Computed values

DFT-r2SCAN run on NbIr (P4/mmm), +1.6% biaxial strain in the (110) plane finished: average volume per atom = 16.0 A^3/atom; vs experiment: unstrained NbIr (P4/mmm): volume 15.66 Å³/atom (diffraction)
BLYP+D3 run on Ba2 Bi1 K1 O1 (P4/mmm) finished: heat of formation = -1.74 eV/atom
DFT (LDA) run on At2 Ba1 Cd1 H2 O2 (Cm) finished: heat of formation = -1.50 eV/atom
BEEF-vdW run on MoSi2-type Ti2Pd (I4/mmm) (remark: without LO-TO splitting) finished: highest optical phonon frequency at Γ = 302 cm^-1
DFT-PBEsol run on C1 Hf4 N3 (P4/mmm) finished: compression modulus = 275 GPa
HISS run on H1 I1 K2 Se1 (P2₁/m) finished: calculated smallest direct gap = 4.543 eV
DFT-HSE06 run on C1 Gd3 Sc1 (Pm-3m), constrained to the Gd₃ScO lattice finished: density of states N(E) averaged over approximately EF ± 0.2 eV = 0.747 states/eV per atom, spin polarisation near the Fermi level = 41.36 %, largest single-site spin moment (m_max) = 7.164 μB
DFT-PBEsol run on ZnCuAl (Ama2) finished: room-temperature resistivity = 10.9 micro-ohm cm
DFT-PBEsol run on C1 Mo2 N2 Zr1 (I4/mmm) finished: average volume per atom = 10.7 A^3/atom
r²SCAN+rVV10 run on In2 Ru1 (Fddd) finished: calculated band gap Eg = 0.00 eV
r²SCAN+D3(BJ) run on Ca1 Cl1 I1 (C2/m), at 2 GPa finished: calculated band gap Eg = 4.40 eV
DFT-HSE06 run on HfIrCuIn (F-43m) finished: calculated band gap Eg = 0.00 eV
PET-OMat-S (machine-learned potential) run on Al4 As3 In1 P2 (R3m) finished: average volume per atom = 23.5 A^3/atom
SCAN run on Ru1 Ta2 (P-3m1) finished: heat of formation = -0.37 eV/atom
PET-OMat-S (machine-learned potential) run on Ag4 Nb1 (I4/m) finished: heat of formation = 0.28 eV/atom
DFT-HSE06 run on Hg2 Mg3 Se3 Te2 (Cm) finished: calculated band gap Eg = 1.16 eV
MACE-MPA-0 (machine-learned potential) run on elpasolite Cs₂KScCl₆ finished: average volume per atom = 34.0 A^3/atom
DFT-r2SCAN run on WRu2Ga (Fm-3m) finished: density of states N(E) averaged over approximately EF ± 0.2 eV = 1.334 states/eV per atom, average band velocity magnitude at EF = 2.186 10⁵ m/s, polarization-averaged intraband plasma energy = 3.891 eV, mean ρ0 × λ over crystal directions = 8.328 10⁻¹⁶ Ω m²
DFT-r2SCAN run on RbAuO2 (C2/m) finished: harmonic mean of the directional hole effective masses = 1.522 m0, median of the optical transition energies = 6.311 eV
OFR2 run on TaIrCu (Cmcm) finished: density of states N(E) averaged over approximately EF ± 0.2 eV = 0.376 states/eV per atom
rVV10 run on Mn1 Se2 (P6₃/mmc), constrained to the VSe₂ lattice finished: min. optical phonon freq. at Γ (imag. as negative) = 15.68 cm^-1
DFT-r2SCAN run on Ca2 Se4 Sn1 (Pbam) finished: highest phonon frequency at q = 0 for the cell used in the calculation = 239.9 cm^-1
DFT-PBEsol run on Co4 Pt1 Ti1 (F-43m) finished: total magnetic moment per atom = 0.91 μB/atom
DFT-r2SCAN run on Ra4 S1 Se5 Sr2 (C2/m) finished: heat of formation = -2.27 eV/atom
r²SCAN-L run on As3 Ga4 N1 (Amm2), constrained to the Al₄NAs₃ lattice finished: calculated band gap Eg = 0.00 eV
DFT-PBEsol run on Bi2 K3 Lu1 O8 (P-3m1) finished: heat of formation = -1.55 eV/atom
rev-vdW-DF2 run on Au3 Ga2 Mg4 Pt1 (C2) finished: density of states N(E) averaged over approximately EF ± 0.4 eV = 0.331 states/eV per atom
DFT-HSE06 run on Mg1 Pt1 Si1 (F-43m) finished: compression modulus = 121 GPa
DFT-r2SCAN run on macedonite (PbTiO₃) finished: a-axis lattice constant = 3.842 Å, D_calc = 7.600 g/cm3, avg. NN distance rNN = 1.982 Å, shortest bond length from O to its first coordination sphere = 1.741 Å, maximum first-shell O–neighbour separation r_max = 1.976 Å; vs experiment: a = 3.904, c = 4.157 Å (295 K, experimental ambient value quoted from Joseph et al.), density 7.97 g/cm³ (tetragonal perovskite)
DFT-PBEsol run on Si1 Ti3 Zn2 (P4/mmm), constrained to the Ti₃Zn₂Ga lattice finished: phonon-limited in-plane resistivity ρab at room temperature = 25.12 micro-ohm cm, c-axis electron-phonon resistivity at room temperature = 79.38 micro-ohm cm, electron-phonon coupling constant λ = 0.489, electron mean free path at room temperature = 3.544 nm
PET-OMat-S (machine-learned potential) run on Al2 Ga2 P3 Sb1 (R3m) finished: polycrystalline shear modulus in the Voigt-Reuss-Hill approximation = 37.53 GPa, polycrystalline Young's modulus (Hill) = 94.52 GPa, second-order elastic constant C11 = 114.9 GPa, second-order elastic constant C12 = 39.16 GPa, second-order elastic constant C13 = 35.26 GPa, second-order elastic constant C33 = 141.4 GPa
PET-MAD-S 1.6 (machine-learned potential) run on Ca2 Rh1 Zn3 (R-3m) finished: compression modulus = 70 GPa